GeSi5N8 (space group Pm), B substituting for Si (site 1 of 5), 1 in 10
functional: LDA
calculated max. energy gap near E_F: 3.856 eV
calculated gap between the highest occupied and lowest unoccupied levels: 0.000 eV

ordered CdS0.25Se0.5Te0.25 (space group Pm), neutral cadmium vacancy (site 3 of 4), cell size N_atoms = 32
functional: PBE0
calculated max. energy gap near E_F: 1.303 eV
calculated gap between the highest occupied and lowest unoccupied levels: 0.792 eV
largest atomic spin magnetic moment: 0.001 Bohr magnetons

Bi2 Sb4 Te9 (space group P1)
functional: r2SCAN0
calculated max. energy gap near E_F: 1.336 eV
calculated gap between the highest occupied and lowest unoccupied levels: 1.336 eV

Ge2 Sn1 Te3 (space group Cm), neutral germanium vacancy (site 2 of 2), cell size N_atoms = 24
functional: LDA
calculated max. energy gap near E_F: 0.581 eV
calculated gap between the highest occupied and lowest unoccupied levels: 0.000 eV

t-lanthanum orthoniobate
functional: HSE06
calculated max. energy gap near E_F: 5.722 eV
calculated gap between the highest occupied and lowest unoccupied levels: 5.722 eV
observed: LaNbO4 (monoclinic fergusonite, C2/c): band gap 4.35 eV (powder, UV-vis diffuse reflectance)

ordered AlP0.5As0.5 (space group P-4m2)
functional: r2SCANh
calculated max. energy gap near E_F: 2.042 eV
calculated gap between the highest occupied and lowest unoccupied levels: 2.042 eV

ordered Ge0.5Si0.5O2 (space group P21), neutral oxygen vacancy (site 4 of 4), cell size N_atoms = 24
functional: HSE06@PBE
calculated max. energy gap near E_F: 5.483 eV
calculated gap between the highest occupied and lowest unoccupied levels: 5.483 eV

Ge2 Si1 (space group P3m1), +4.5% biaxial strain in the (0001) plane ({111} of the parent cubic lattice)
functional: GFN1-xTB (tight binding)
calculated max. energy gap near E_F: 0.256 eV
calculated gap between the highest occupied and lowest unoccupied levels: 0.256 eV

C6 Si5 Sn1 (space group P3m1)
functional: PBE+D3(BJ)
calculated max. energy gap near E_F: 0.918 eV
calculated gap between the highest occupied and lowest unoccupied levels: 0.918 eV

InGaO3 (space group R-3)
functional: r2SCAN
calculated max. energy gap near E_F: 2.065 eV
calculated gap between the highest occupied and lowest unoccupied levels: 2.065 eV
observed: InGaO3 (β-Ga2O3 type, C2/m): band gap 3.3 eV (approximate)

hexagonal indium mononitride
functional: PBE0
calculated max. energy gap near E_F: 1.319 eV
calculated gap between the highest occupied and lowest unoccupied levels: 1.319 eV
observed: band gap 0.7 eV (wurtzite, 298 K, approximate)

CdZnSSe (space group P3m1), neutral Cd-on-S antisite, 36-atom cell
functional: PBEsol
calculated max. energy gap near E_F: 0.889 eV
calculated gap between the highest occupied and lowest unoccupied levels: 0.000 eV
observed: Cd0.5Zn0.5S0.5Se0.5 (wurtzite, P63mc): band gap 2.45 eV (film, 300 K, optical transmission)